DFT results

According to r2SCAN meta-GGA, TiV$_{2}$ in No. 227 (+1.5% strain along [111], no Poisson relaxation) has an average nearest-neighbor distance of 2.656 Å, a minimum distance from Ti to its nearest neighbors of 2.941 Å and a maximum first-shell Ti–neighbour separation r$_{max}$ of 3.130 Å.
According to DFT (PBE), LuNbO$_{4}$ in No. 115 (remark: doubtful) has an average electron effective mass of 0.63 mₑ.
According to SevenNet-l3i5 (machine-learned potential), La$_{2}$YScO$_{6}$ in No. 156 has an elastic stiffness c11 of 151.3 GPa, an elastic stiffness c12 of 170.2 GPa, an elastic stiffness c13 of 91.71 GPa, an elastic stiffness c33 of 134.1 GPa and an elastic stiffness c44 of 49.03 GPa.
At the rSCAN level, ordered Ge$_{0.75}$Sn$_{0.25}$ in No. 115 (+1% biaxial strain parallel to (100)) shows a calculated energy band gap of 0.00 eV.
At the GLLB-SC level, Hf$_{3}$Si$_{3}$N$_{8}$ in No. 166 shows a calculated minimum direct band gap of 3.586 eV.
According to DFT (PBE), Nb$_{2}$C in No. 164 (uniaxial [11$\bar{2}$0] strain of +0.75%) has a mean atomic volume of 14.1 Å3/atom.
According to MACE-MPA-0 (machine-learned potential), In$_{7}$P$_{3}$Sb$_{4}$ in No. 44 has a K$_{0}$ of 49 GPa.
At the rev-vdW-DF2 level, Ni$_{2}$OSBr$_{2}$ in No. 25 (P = 1.5 GPa) shows a cell parameter a of 3.292 Å, a b of 4.248 Å, a c-axis lattice parameter of 7.609 Å, a volumetric mass density of 5.076 g/cm^3, an average nearest-neighbor distance of 2.206 Å and a minimum distance from Br to its nearest neighbors of 2.365 Å.
According to DFT (PBEsol), Tl$_{2}$SeBr$_{6}$ in No. 225 has a frequency of the lowest Γ-point optical mode (negative values denote imaginary frequencies) of -29.04 cm⁻¹.
According to DFT-LDA, hexagonal InVP₂Br₂ in P6̄m2, #187 has a mean density of states in a window of roughly ±0.2 eV centred on E$_{F}$ of 0.573 states/eV per atom.
At the DFT (PBE) level, delafossite CuAlO$_{2}$ in No. 166 (biaxially strained by +2.4% in the (0001) plane, cell otherwise fixed) shows a total energy per atom referenced to zero strain of 11.79 meV atom⁻¹ and a mean in-plane stress σ$_{∥}$ (positive = tensile) of 7.635 GPa.
At the PBE+D3(BJ) level, Al2SeS in P-6m2 shows a mean atomic volume of 22.9 Å3/atom.
According to MACE-MPA-0 (machine-learned potential), Pb2CuO2Br in R-3m has a mean atomic volume of 23.4 Å3/atom.
At the LDA (VWN) level, Hf$_{2}$SnO$_{6}$ in No. 164 shows an orientationally averaged effective hole mass (harmonic average) of 0.959 mₑ.
According to MS2, Mn$_{6}$MgInC$_{2}$ in No. 225 (ferromagnetic order) has a net magnetic moment μ of 1.86 μB/atom.
According to r2SCAN meta-GGA, HfTiV2O8 in C222 (on the lattice of HfTiZr2O8) has a net magnetic moment μ of 0.17 μB/atom.
According to DFT (PBEsol), tetragonal rutile SnO$_{2}$ (shear strain of +3.6% between the [100] and [001] directions) (remark: without LO-TO splitting) has a maximum zone-center phonon frequency (no LO-TO splitting) of 733 cm⁻¹. When unstrained SnO2 (rutile (cassiterite), P42/mnm) is measured, the highest zone-centre phonon is 773 cm⁻¹ (Raman).
At the GW (G0W0 from PBE) level, zinc-blende AlAs in F-43m shows a calculated energy band gap of 2.06 eV. When it is measured, the band gap is 2.16 eV (approximate).
At the DFT (PBEsol) level, zinc-blende BP (biaxially strained by +3% in the (001) plane, cell otherwise fixed) shows a calculated energy band gap of 0.76 eV. Measurements on unstrained BP (zincblende, F-43m) find a band gap of 2.1 eV (300 K).
At the DFT (PBE) level, HfWS5 in I4mm shows a volumetric mass density of 3.544 g/cm^3, an average nearest-neighbor distance of 2.295 Å, a cell parameter a of 6.508 Å, a c-axis lattice parameter of 11.56 Å and a mean bond length between the S site and its 2 nearest neighbours of 2.361 Å.
At the DFT (PBE) level, Hf$_{3}$MoN$_{4}$ in No. 44 (keeping the Hf$_{3}$ZrN$_{4}$ lattice) shows a calculated energy band gap of 0.00 eV.
According to RPBE, Sc$_{3}$LaO$_{6}$ in No. 146 has a mean atomic volume of 13.3 Å3/atom.
At the SevenNet-0 (machine-learned potential) level, LiBiO$_{3}$ in No. 167 shows a mean atomic volume of 12.7 Å3/atom.
According to MACE-MPA-0 (machine-learned potential), MgZn$_{2}$Se$_{3}$ in No. 156 has a mean atomic volume of 24.9 Å3/atom.